Calculated properties

According to GGA-PBEsol, KBiSn2O6 in #146 has a formation energy of -1.62 eV/atom.

At the GGA-PBEsol level, BaHfN2O8 in #147 shows a volume of 12.2 Å³/atom.

According to optPBE-vdW, Ta5Cr2 in #166 (biaxial ε_∥ = -0.75%, (0001) plane) has a density of states within about 0.2 eV of the Fermi level of 1.152 states/eV per atom, an energy relative to the unstrained cell of 1.854 meV/atom and a mean in-plane stress, positive in tension of -2.162 GPa.

According to PET-OMat-S (machine-learned potential), W5Al2C3 in #166 has a formation energy of 0.04 eV/atom.

According to r²SCAN, MnFeCo3PtNi2 in #10 has a calculated band gap of 0.00 eV.

According to r²SCAN, IrF4 in #43 has a net magnetic moment of 0.20 μB/atom.

According to rev-vdW-DF2, W3VS8 in P-6m2 has a density of 6.690 g/cm³, a mean distance to the nearest neighbour of 2.400 Å, a lattice constant a of 3.172 Å, a lattice constant c of 24.47 Å and a mean distance from the S site to its 3 nearest neighbours of 2.400 Å.

At the RPA@r2SCAN level, GaBNP in #12 shows a formation energy of -0.33 eV/atom.

At the PBEsol+DMFT level, Mn2CN2O2 in C2/m shows a largest lasting moment of a d shell in the paramagnet of 3.767 μB and a largest instantaneous moment of a d shell of 3.893 μB.

At the r2SCAN+rVV10 level, Sn2PtSe6 in #164 (fixed Sn2PtS6 cell) shows an elastic constant C44 of 21.62 GPa and a Poisson's ratio (Hill average) of 0.320.

At the HSE level, PdTeBr in #12 shows a calculated smallest direct gap of 1.143 eV.

According to MACE-MPA-0 (machine-learned potential), Pb3HgSnS5 in #160 (remark: without LO-TO splitting) has a highest zone-center phonon frequency of 237 cm-1.

According to SevenNet-l3i5 (machine-learned potential), TiRh7 in #225 has a volume of 14.3 Å³/atom.

According to PET-OMat-S (machine-learned potential), PbSn2Se2Te in Cmc21 has a volume of 31.8 Å³/atom.

According to r²SCAN, Ba2IrCuAl4 in Amm2 (-2.4% biaxial strain in the (100) plane) has a density of states within about 0.2 eV of the Fermi level of 0.474 states/eV per atom, an energy relative to the unstrained cell of 9.765 meV/atom and a mean in-plane stress, positive in tension of -2.687 GPa.

According to optB86b-vdW, FeAl2B2 in P4/mbm has a density of states within about 0.2 eV of the Fermi level of 0.381 states/eV per atom, a spin polarisation near the Fermi level of 9.50 % and a largest spin moment on one atom of 0.112 μB.

At the vdW-DF2 level, Ga3Al2N4P in #160 (under 6 GPa) shows a density of states within about 0.2 eV of the Fermi level of 0.068 states/eV per atom.

According to optB86b-vdW, Co3CuIn4 in #156 has a density of states within about 0.2 eV of the Fermi level of 1.121 states/eV per atom, a spin polarisation near the Fermi level of -64.93 % and a largest spin moment on one atom of 1.717 μB.

At the r²SCAN level, ScRu2P2 in #139 shows a formation energy of -1.04 eV/atom.

At the GGA-PBEsol level, V3Rh2Pt in #123 shows an elastic constant C33 of 426.8 GPa, an elastic constant C44 of 147.5 GPa, a Poisson's ratio (Hill average) of 0.296, a longitudinal speed of sound in a polycrystal of 6.108 km/s, a transverse speed of sound in a polycrystal of 3.287 km/s and an elastic Debye temperature of 460.1 K.

According to MACE-MPA-0 (machine-learned potential), V2Pd3Au3 in Fmmm has a shear modulus (Hill average) of 56.64 GPa, a Young's modulus (Hill average) of 151.0 GPa, a Poisson's ratio (Hill average) of 0.333, a longitudinal speed of sound in a polycrystal of 4.175 km/s, a transverse speed of sound in a polycrystal of 2.089 km/s and an elastic Debye temperature of 275.8 K.

At the r2SCAN+rVV10+SOC level, Fr3RbCu4 in #47 shows a formation energy of 0.60 eV/atom.

At the r²SCAN level, Fe6IrSi in #166 shows a net magnetic moment of 2.11 μB/atom.

According to HSE, SnSi4Ge4C in #8 (biaxial ε_∥ = +2.25%, (100) plane) has a volume of 20.6 Å³/atom.

At the SOGGA11 level, CuAuAgIn in Pmm2 shows a reflectance at 589 nm of 59.08 %, an extinction coefficient at 589 nm of 3.069, a refractive index at 193 nm of 1.128 and an extinction coefficient at 193 nm of 1.500.

According to r²SCAN, Ti2NbNi3Cu3Al3 in #44 (under 10 GPa) has a volume of 12.4 Å³/atom.

According to r²SCAN, ordered MgSe0.1S0.1Te0.8 in #21 has a mean electron effective mass of 0.26 m_e.

Measurements on unstrained FeSi2 (P4/mmm) find a volume of 12.88 Å³/atom (diffraction). At the MACE-MPA-0 (machine-learned potential) level, fluorite-type FeSi2 (biaxial ε_∥ = +1.5%, (111) plane) shows a volume of 13.3 Å³/atom.

According to GGA-PBEsol, Zr5Si4 in R-3m (+1.5% biaxial strain in the (0001) plane) (remark: doubtful) has an energy relative to the unstrained cell of 2.223 meV/atom.

At the GGA-PBEsol level, Zr4CoSi4 in C2/m shows a volume of 16.3 Å³/atom.

At the DFT-LDA level, Fe13CoIr2 in #123 shows a net magnetic moment of 2.17 μB/atom.

According to PET-OMAD-S (machine-learned potential), Ag7Ge in Fm-3m has a longitudinal speed of sound in a polycrystal of 3.795 km/s, a transverse speed of sound in a polycrystal of 1.667 km/s and an elastic Debye temperature of 219.1 K.